Computed values

InAu (P63/mmc) by r2SCAN → density of states within about 0.2 eV of the Fermi energy 0.399 states/eV per atom, average band velocity magnitude at EF 10.64 10⁵ m/s
Zn2Cu2La (I4/mmm), +1% biaxial strain in the (110) plane by r2SCAN → density of states within about 0.2 eV of the Fermi energy 0.636 states/eV per atom, E(ε) − E(0) 0.392 meV atom⁻¹, mean in-plane normal stress in the tension-positive convention 0.341 GPa
WNi (Pmma) by HSEsol+SOC → density of states within about 0.2 eV of the Fermi energy 0.552 states/eV per atom, average band velocity magnitude at EF 4.548 10⁵ m/s
BiMgCa (I4/mmm) by r2SCAN → density of states within about 0.2 eV of the Fermi energy 0.196 states/eV per atom
Cu4CaP2 (R-3m), -0.5% biaxial strain in the (0001) plane by r2SCAN+D3(BJ)-ATM → density of states within about 0.2 eV of the Fermi energy 0.193 states/eV per atom, E(ε) − E(0) 0.566 meV atom⁻¹, mean in-plane normal stress in the tension-positive convention -1.334 GPa
Fe2AlB2 (Cmmm) by r2SCAN+SOC → density of states within about 0.2 eV of the Fermi energy 0.139 states/eV per atom, highest spin moment of any atom 1.602 Bohr magnetons, magnitude of the largest atomic orbital magnetic moment 0.007 Bohr magnetons [experiment: ordered moment = 1 μB (orthorhombic AlFe2B2 type, powder, for Fe, magnetometry)]
Zr3N2 (R-3m), at 4.5 GPa by vdW-DF-cx (remark: doubtful: the average over energy may be far from the value at the Fermi level itself, and can even change the other way) → density of states within about 0.2 eV of the Fermi energy 0.508 states/eV per atom
Sn6GeSi3 (R3m) by HSE06 (remark: doubtful: the k-mesh, or the interpolation on it, may be too coarse) → density of states within about 0.2 eV of the Fermi energy 0.057 states/eV per atom
ZrHf3N (Pm-3m) by PBEsol → density of states within about 0.2 eV of the Fermi energy 0.837 states/eV per atom, isotropic shear modulus μ (Hill approximation) 85.59 GPa, Hill-averaged Young's modulus 217.1 GPa, single-crystal elastic constant C11 245.7 GPa, single-crystal elastic constant C12 111.1 GPa, single-crystal elastic constant C44 100.5 GPa
CsCl-type AlCo, +3.6% shear strain between [110] and [001] by LDA → density of states within about 0.2 eV of the Fermi energy 0.504 states/eV per atom, average band velocity magnitude at EF 3.076 10⁵ m/s, E(ε) − E(0) 7.201 meV atom⁻¹, τ 5.877 GPa
VTiGe (I4/mmm) by r2SCAN+rVV10 → density of states within about 0.2 eV of the Fermi energy 0.515 states/eV per atom
GaLu3N (Pm-3m), on the lattice of Sc3GaN by WC → density of states within about 0.2 eV of the Fermi energy 0.289 states/eV per atom